| compound | space group | system | functional | remark | result | measured |
|---|---|---|---|---|---|---|
| Ga2AlP3 | I-4m2 | +2% biaxial strain in the (110) plane | PBEsol | - | E(ε) − E(0) 6.376 meV per atom; direction-averaged in-plane stress σip (positive for tension) 2.545 GPa | - |
| Ti5Al2C3 | R-3m | - | revTPSS | - | volume per atom 13.0 Å3/atom | - |
| Fe3CoNi8 | P2/m | +2.25% [001] uniaxial strain | rVV10 | - | net magnetization 1.25 μB per atom | - |
| W3MoO12 | P4 | under biaxial strain of -2% in the (001) plane | r2SCAN+rVV10 | doubtful | CBM effective mass 0.30 m0 | - |
| NaLaI4 | Pmc2_1 | - | SCAN | - | calculated electronic band gap 2.76 eV | - |
| Mg3CdO4 | Pm-3m | - | SevenNet-0 (machine-learned potential) | - | volume per atom 11.0 Å3/atom | - |
| BiFe2AlO6 | R3 | under biaxial strain of -1.6% in the (0001) plane | SCAN | - | calculated smallest direct gap 1.422 eV | - |
| HfTi3MoN5 | R3m | - | PBE | - | calculated electronic band gap 0.00 eV | - |
| WNi | P4/mmm | - | PET-OMat-S (machine-learned potential) | - | bulk modulus K 242 GPa | - |
| HfTiNi2Sn2 | Pmn2_1 | under biaxial strain of +4.5% in the (100) plane | PBE | - | softest optical mode frequency at q = 0 (negative if unstable) 70.93 1/cm | - |
| PbSnCl6 | R3 | - | PBE+D3(BJ) | - | formation energy per atom -1.16 eV atom⁻¹ | - |
| BaCaRu2O6 | Imm2 | - | MACE-MPA-0 (machine-learned potential) | - | softest optical mode frequency at q = 0 (negative if unstable) -82.03 1/cm | - |
| OsSb2 | Pnnm | - | PET-OMat-S (machine-learned potential) | - | volume per atom 22.1 Å3/atom | volume 21.26 Å³/atom (diffraction) |
| Mg2GeSiN4 | Pc | - | SevenNet-l3i5 (machine-learned potential) | - | G_Hill 90.19 GPa; Hill-averaged Young's modulus 227.1 GPa | - |
| PbZr3O4F6 | Fm-3m | at 12 GPa | PBEsol | - | lattice parameter a 10.68 Å; mass density 7.184 g/cc; average nearest-neighbor distance 2.139 Å; minimum first-shell distance around O 2.106 Å; largest O–ligand distance in the first coordination shell 2.106 Å; relative volume change -5.902 % | - |
| Ge2BC2 | I4/mmm | - | r2SCAN+SOC | - | formation energy per atom 0.95 eV atom⁻¹ | - |
| h-BN | - | under biaxial strain of +2.4% in the (0001) plane | rVV10 | - | lattice parameter a 2.580 Å; c-axis length 6.682 Å; mass density 2.140 g/cc; average nearest-neighbor distance 1.489 Å; minimum first-shell distance around B 1.489 Å; largest B–ligand distance in the first coordination shell 1.489 Å | unstrained BN (graphite-like, P63/mmc): density 2.25 g/cm³ (crystal specific gravity); unstrained BN (hexagonal, P63/mmc): a = 2.5, c = 6.66 Å (298 K) |
| Ta | Im-3m | - | WC | - | DOS within ~0.2 eV of EF 1.313 states/eV per atom; average Fermi velocity 6.111 10⁵ m/s | - |
| RhCuAl2 | Fm-3m | - | PBE | - | volume per atom 13.6 Å3/atom | - |
| zinc-blende InP | F-43m | - | PBE | - | bulk modulus K 59 GPa | bulk modulus 71.1 GPa (zincblende, single crystal, 300 K, from measured elastic constants, ultrasonic wave velocities) |
| MgZn4O5 | R3m | under biaxial strain of -2.25% in the (0001) plane | PBE | - | out-of-plane strain normal to (0001) 1.732 % | - |
| wurtzite GaN | P6_3mc | +2% [1-100] uniaxial strain | PET-OMat-S (machine-learned potential) | without LO-TO splitting | ω_max(Γ) 663 1/cm | unstrained GaN (P63mc): highest zone-centre phonon 692 cm⁻¹ (300 K, inelastic x-ray scattering) |
| Y2Se3 | Pnma | under biaxial strain of +1% in the (001) plane | rev-vdW-DF2 | - | largest Y–ligand distance in the first coordination shell 3.002 Å; out-of-plane strain normal to (001) -1.016 % | - |
| BaSrZr2O6 | P4/mmm | - | PBEsol | - | volume per atom 14.4 Å3/atom | - |
| Hf3ZrO8 | I-42m | -3% [001] uniaxial strain | PW91 | doubtful | hole effective mass (harmonic mean over directions) 1.496 m0 | - |
| MoReS2Se2 | - | 2D slab, in-plane uniaxial ε = +4.5%, ⊥ shortest lattice translation, other dimensions kept constant | WC | - | DOS within ~0.2 eV of EF 0.517 states/eV per atom | - |
| Sn2PbSiO8 | P2 | - | SevenNet-0 (machine-learned potential) | without LO-TO splitting | ω_max(Γ) 721 1/cm | - |
| Sc2GaAlO6 | Cm | - | PBEsol | - | CBM effective mass 0.57 m0 | - |
| Ta4CN | P-3 | - | PET-MAD-S 1.6 (machine-learned potential) | - | bulk modulus K 252 GPa | - |
| Ga2Al2PSb3 | R3m | - | LAK | - | DOS within ~0.2 eV of EF 0.018 states/eV per atom | - |
| AuAg2AsO4 | I-42m | - | SevenNet-l3i5 (machine-learned potential) | - | softest optical mode frequency at q = 0 (negative if unstable) -98.63 1/cm | - |
| HfWO4 | Pc | +1% biaxial strain in (001), no Poisson relaxation | LDA | - | calculated electronic band gap 0.00 eV | - |